Simulation summary

[r2SCAN meta-GGA] VFe intermetallic (Fd-3m): cell volume per atom = 12.2 A^3/atom [measured: VFe (Pm-3m): volume = 12.32 Å³/atom (diffraction)]
[r2SCAN+rVV10] NaBi intermetallic (P4/mmm): cell volume per atom = 27.6 A^3/atom
[r2SCAN meta-GGA] La4P3Br (R-3m): cell volume per atom = 28.3 A^3/atom
[r2SCAN meta-GGA] W2NiB2 (tungsten nickel boride) (Immm): cell volume per atom = 10.2 A^3/atom